{"compound": "(011̄2) 3R-copper scandium oxide surface", "method": "r2SCAN+rVV10", "surface energy per unit area [J/m²]": 1.03}
{"compound": "(001) K₂Ag₄In₃ surface", "space_group": "C2/m", "method": "r2SCAN meta-GGA", "surface energy per unit area [J/m²]": 0.30}
{"compound": "(010) PdGa₁₅Ge₄Sb₈Te₄ surface", "space_group": "Cm", "method": "r2SCAN+rVV10", "surface energy per unit area [J/m²]": 0.70}
{"compound": "(100) Mg₃ZnN surface", "space_group": "Pm3̄m", "method": "r2SCAN meta-GGA", "remark": "on the Mg2N side of (100), C next to Mg, H to N", "CH₄ dissociated-state energy with the fragments next to each other (r2SCAN meta-GGA) [eV]": 0.12}
{"compound": "lithium carbide (Li₂C₂)", "space_group": "Immm", "system": "(101) face", "method": "band alignment in G0W0 (on r2SCAN's bands)", "G0W0 ionization potential [eV]": 7.21, "depth of the G0W0 conduction band minimum below the vacuum level at the most stable surface [eV]": 1.25}
{"compound": "MoRu₃", "space_group": "P6₃/mmc", "system": "dilute Ni solute", "method": "r2SCAN meta-GGA", "ΔH_sol(Ni) [eV]": -0.08, "nickel solution energy E_sol at saturation [eV]": -0.01, "volume change per Ni solute atom [Å3]": -2.7}
{"compound": "BaLaAuS₃", "space_group": "Pnma", "method": "r2SCAN meta-GGA", "density ρ [g/cm³]": 5.19, "decomposition energy (negative if stable) [meV/atom]": 87, "atomization energy per atom [eV per atom]": 4.88}
{"compound": "(110) NdCu₂Zn₉ surface", "space_group": "I4₁/amd", "system": "slab: large", "method": "RPBE", "RPBE ΔE_ads(*H) [eV]": -0.119}
{"compound": "NaAlSe₂", "space_group": "I4/mcm", "method": "r2SCAN meta-GGA", "K_0 [GPa]": 32}
{"compound": "CaAuAl", "space_group": "Pnma", "method": "r2SCAN meta-GGA", "calculated band gap E_g [eV]": 0.00}
{"compound": "(131) CsLu₂CuSe₄ surface", "space_group": "Cmcm", "method": "r2SCAN meta-GGA", "surface energy per unit area [J/m²]": 0.47}
{"compound": "(010) wolframite-type manganese molybdate surface", "method": "r2SCAN+U", "E_ads(H₂O) on a metal or metalloid ion [eV]": -0.80, "E_ads(NH₃) on a metal or metalloid ion [eV]": -0.97, "H₂O adsorption energy minus NH₃ adsorption energy on a metal/metalloid cation [eV]": 0.17}
{"compound": "BaPbTi2O6", "space_group": "I4mm", "method": "r2SCAN meta-GGA", "modulus of elasticity in shear [GPa]": 56, "elastic modulus [GPa]": 140}
{"compound": "Ca₃CuAg", "space_group": "Pmc2₁", "method": "r2SCAN+rVV10", "total magnetic moment per atom [μB per atom]": 0.00}
{"compound": "Sr₃Ir", "space_group": "P3̄1m", "method": "r2SCAN+rVV10", "modulus of elasticity in shear [GPa]": 6, "elastic modulus [GPa]": 16}
{"compound": "Ag₂Zn₂Mo₃O₁₂", "space_group": "P1", "system": "neutral vacancy on the Zn sublattice", "method": "r2SCAN+U", "remark": "unsure", "vacancy-induced change in total magnetic moment [Bohr magnetons]": 0.00}
{"compound": "yttrium orthovanadate (YVO₄)", "space_group": "I4₁/amd", "lab value": "optical gap 4.0 eV (absorption edge, approximate), band gap 3.8 eV (zircon, single crystal, optical absorption and reflectance)", "method": "HSE06 hybrid DFT", "calculated min. direct gap [eV]": 4.49, "calculated E_g (with SOC) [eV]": 4.49}
{"compound": "Ca2(Se2O5)(SeO3)", "space_group": "P-1", "system": "(010) surface", "method": "r2SCAN meta-GGA", "surface energy per unit area [J/m²]": 0.12}
{"compound": "Sc₁₅MoC₈", "space_group": "P3m1", "method": "r2SCAN meta-GGA", "V/N [Å³ per atom]": 17.5}
{"compound": "LaGa₂", "space_group": "P6/mmm", "method": "r2SCAN+rVV10", "modulus of elasticity in shear [GPa]": 60, "elastic modulus [GPa]": 141}
{"compound": "InGa7O12", "space_group": "P-1", "method": "r2SCAN meta-GGA", "V/N [Å³ per atom]": 10.9}
{"compound": "Zn₃In₂F₈", "space_group": "C2/m", "method": "the RPA on parting layers (on PBEsol's orbitals, with r2SCAN+rVV10's spacing and relaxation)", "RPA interlayer binding energy [meV/Å^2]": 6.8}
{"compound": "MgPd", "space_group": "P4/mmm", "method": "r2SCAN meta-GGA", "total magnetic moment per atom [μB per atom]": 0.00}
{"compound": "TaMn2", "space_group": "P63/mmc", "system": "no spin", "method": "r2SCAN meta-GGA", "density ρ [g/cm³]": 12.54, "atomization energy per atom [eV per atom]": 4.71, "total density of states (TDOS) at E_F [per eV per atom]": 1.564}
{"compound": "(113) DyPdCd₂ surface", "space_group": "Cmcm", "method": "r2SCAN meta-GGA", "surface energy per unit area [J/m²]": 1.16}
{"compound": "Lu₁₅InV₁₆O₆₄", "space_group": "I4̄m2", "method": "r2SCAN meta-GGA", "total magnetic moment per atom [μB per atom]": 0.00}
{"compound": "chalcopyrite silver aluminum sulfide", "lab value": "density 3.94 g/cm³ (chalcopyrite)", "method": "r2SCAN meta-GGA", "density ρ [g/cm³]": 3.89, "decomposition energy (negative if stable) [meV/atom]": -79, "atomization energy per atom [eV per atom]": 4.01}
{"compound": "TlNi3S3", "space_group": "P63/m", "system": "(13-40) surface, no spin", "method": "r2SCAN meta-GGA", "work function Φ [eV]": 4.28}
{"compound": "LiInSi₂O₆ clinopyroxene", "method": "HSE06 hybrid DFT", "calculated min. direct gap [eV]": 5.84, "calculated E_g (with SOC) [eV]": 5.69}
{"compound": "(110) Zn₂GeSiP₄ surface", "space_group": "I4̄", "method": "r2SCAN+rVV10", "surface energy per unit area [J/m²]": 1.09}
{"compound": "BaMg2Ga2N4", "space_group": "P4/m", "method": "HSE06 hybrid DFT", "calculated band gap E_g [eV]": 2.89}
{"compound": "Zr₄RhCd", "space_group": "P4/mmm", "method": "r2SCAN meta-GGA", "heat of formation [eV per atom]": -0.36}